Calculated properties

According to DFT (PBEsol), NaHgF$_3$(11-20) [#161] (5.9-Å-thick slab) has a computed smallest direct gap of 2.364 eV. At the sX-LDA level, Pb2SnS3 [Imm2] shows a computed smallest direct gap of 0.207 eV. According to HSE12, MgS(001) [#136] (10.2-Å-thick slab) has a computed smallest direct gap of 4.529 eV. According to HISS, In$_3$Te$_2$(11-20) [#166] (4.3-Å-thick slab) (remark: doubtful) has a computed smallest direct gap of 0.547 eV. According to vdW-DF3-opt2, the (110) surface of SrPbSe2 [P4/mmm] (18.4 Å film) has a computed smallest direct gap of 1.221 eV. According to HSE06 hybrid DFT, the (10-10) surface of MgHfAs2 [R-3m] (5.5 Å film) (remark: doubtful: the k-mesh, or the interpolation on it, may be too coarse) has a computed smallest direct gap of 0.647 eV. According to HSE06 hybrid DFT, AgPS [#62] has a computed smallest direct gap of 0.982 eV. At the HSE12s level, BaAg$_2$SiS$_2$Te$_2$(100) [#5] (17.8-Å-thick slab) (remark: doubtful: the cells may differ in a second way, such as a distortion that only some of them made, so their differences needn't come from the stated change) shows a computed smallest direct gap of 1.921 eV. According to HSE06 hybrid DFT, Cu$_2$GeS$_3$ [#36] has a computed smallest direct gap of 1.649 eV. When Cu2GeS3 (Cc) is measured, the band gap is 1.59 eV (exciton photoluminescence). At the HSE06 hybrid DFT level, the (001) surface of Lu2ZrO5 [Cmcm] (16.1 Å film) shows a computed smallest direct gap of 4.612 eV. At the HSE06 hybrid DFT level, SrInAlTe$_4$(100) [#125] (4.1-Å-thick slab) shows a computed smallest direct gap of 2.493 eV. According to LAK, Sr$_2$SbBr [#166] has a computed smallest direct gap of 1.492 eV. According to HSE06 hybrid DFT, WMoAl$_2$N$_4$(11-20) [#156] (6.0-Å-thick slab) has a computed smallest direct gap of 1.075 eV. At the r2SCAN-L level, a two-dimensional crystal of In$_2$SiS$_2$Se [#2] (2-layer slab) shows a computed smallest direct gap of 1.771 eV. According to r2SCAN meta-GGA, the (100) surface of InGa4P4Sb [Imm2] (4.0 Å film) has a computed smallest direct gap of 1.889 eV. According to HISS+SOC, Ga$_3$AlPSb$_3$(11-20) [#156] (10.5-Å-thick slab) has a computed smallest direct gap of 1.657 eV. At the HSE06 hybrid DFT level, Sr$_2$MgSb$_2$ [#36] shows a computed smallest direct gap of 1.671 eV. According to HSE06 hybrid DFT, Cd$_3$Se$_2$Te(010) [#43] (6.6-Å-thick slab) has a computed smallest direct gap of 2.319 eV. According to HSE12s, the (010) surface of Cs2Cu2SSe [Amm2] (8.0 Å film) has a computed smallest direct gap of 1.353 eV. At the DFT (PBEsol) level, a two-dimensional crystal of Ge$_2$Si$_{10}$H$_3$ (F-terminated in place of the outermost H) shows a computed smallest direct gap of 0.851 eV. At the DFT (PBEsol) level, the (110) surface of cubic Fr2KYBr6 (francium potassium yttrium bromide) [No. 225] (film thickness 12.4 Å) shows a computed smallest direct gap of 3.882 eV. At the HSEsol level, the (100) surface of Rb2CaCl2I2 [I4/mmm] (8.0 Å film) shows a computed smallest direct gap of 4.413 eV. At the HISS+SOC level, a two-dimensional crystal of Bi$_2$Sb$_2$Se$_3$Te$_3$ [#10] (1L nanosheet) shows a computed smallest direct gap of 0.781 eV. At the HSE06 hybrid DFT level, InAl$_4$P$_5$(100) [#82] (13.1-Å-thick slab) shows a computed smallest direct gap of 1.346 eV.